Computed values

orthorhombic Sc₃Co₂Ge₃ (Cmcm), +2% biaxial strain in the (001) plane; LDA; average DOS within approximately ±0.4 eV of the Fermi level: 0.721 states/eV per atom
cubic ScPb₂SbO₆ (Fm3̄m); AM05 (remark: doubtful); harmonic mean of the directional hole effective masses: 0.828 m₀
tetragonal Pb₃ZrTi₂O₉ (P4mm); PW91; harmonic mean of the directional hole effective masses: 0.494 m₀
monoclinic cadmium hafnate (C2/m); MACE-MPA-0 (machine-learned potential); average volume per atom: 14.6 Å³ per atom
hexagonal HfV₄C₃ (P6₃/mmc), -2% uniaxial strain along [0001]; r²SCAN; average DOS within approximately ±0.4 eV of the Fermi level: 0.677 states/eV per atom; E_strained − E_unstrained: 5.273 meV atom⁻¹; uniaxial stress (tension positive): -7.043 GPa
MgZn2O3 (P-3m1), +3% biaxial strain in the (0001) plane; GGA-PBEsol; E_strained − E_unstrained: 17.01 meV atom⁻¹; average in-plane normal stress (+ tensile, − compressive): 9.338 GPa
hexagonal Hf₃P₂S₃ (P6̄2m), -1.5% biaxial strain in the (0001) plane; GGA-PBE; average volume per atom: 19.1 Å³ per atom
monoclinic SnGeO₄ (P2/c), -3.6% biaxial strain in the (100) plane, other dimensions held; r²SCAN; E_strained − E_unstrained: 47.27 meV atom⁻¹; average in-plane normal stress (+ tensile, − compressive): -21.71 GPa
rock-salt VN (Fm-3m); GGA-PBE; bulk modulus B0: 317 GPa [observed: VN (Fm-3m): bulk modulus 267.7 GPa (film, from elastic constants measured by line-focus acoustic microscopy)]
cubic Zn₂AgAl (F4̄3m); PET-MAD-S 1.6 (machine-learned potential); min. optical phonon freq. at Γ (imag. as negative): 92.56 cm-1
Co3NiSi8 (Pmmm), +2% uniaxial strain along [001]; GGA-PBE; average DOS within approximately ±0.4 eV of the Fermi level: 0.277 states/eV per atom; E_strained − E_unstrained: 2.974 meV atom⁻¹; uniaxial stress (tension positive): 3.514 GPa
MoSi2-type AlAu₂ (I4/mmm); GGA-PBE; average volume per atom: 16.9 Å³ per atom
rhombohedral LiNbS₃ (R3c); GGA-PBE; average volume per atom: 19.7 Å³ per atom
cubic Ta₃Ag (Pm3̄m); EAM (force field); average volume per atom: 18.0 Å³ per atom
orthorhombic W₃MoGeSi₇ (Amm2), -3% biaxial strain in the (010) plane; r²SCAN; average volume per atom: 13.0 Å³ per atom
monoclinic GeSiO₄ (P2₁), +1.5% uniaxial strain along [100]; HSEsol; computed band gap: 6.41 eV
trigonal Ga₄Se₃S (P3m1); rev-vdW-DF2; harmonic mean of the directional hole effective masses: 0.240 m₀
trigonal Y₂AlN₃ (P3̄m1), at 10 GPa; GGA-PBEsol; computed direct band gap: 1.240 eV
TaGe2 (I4/mmm); LDA; average volume per atom: 15.5 Å³ per atom [observed: TaGe2 (P6222): volume 15.79 Å³/atom (diffraction)]
trigonal VSiC₂ (P3m1); PET-MAD-S 1.6 (machine-learned potential); bulk modulus B0: 213 GPa
monoclinic W₂Mo₂STe₇ (Pm), -2% uniaxial strain along [100]; LDA (remark: doubtful); harmonic mean of the directional hole effective masses: 3.161 m₀
GaAl2As3 (Imm2); PET-MAD-S 1.6 (machine-learned potential); average volume per atom: 22.9 Å³ per atom
cubic double perovskite Sr2CdWO6 (Fm-3m); GGA-PBEsol; average volume per atom: 13.9 Å³ per atom
trigonal Na₂PdC₂ (P3̄m1), -1.2% biaxial strain in the (0001) plane; GLLB-SC; electron effective mass: 0.30 m₀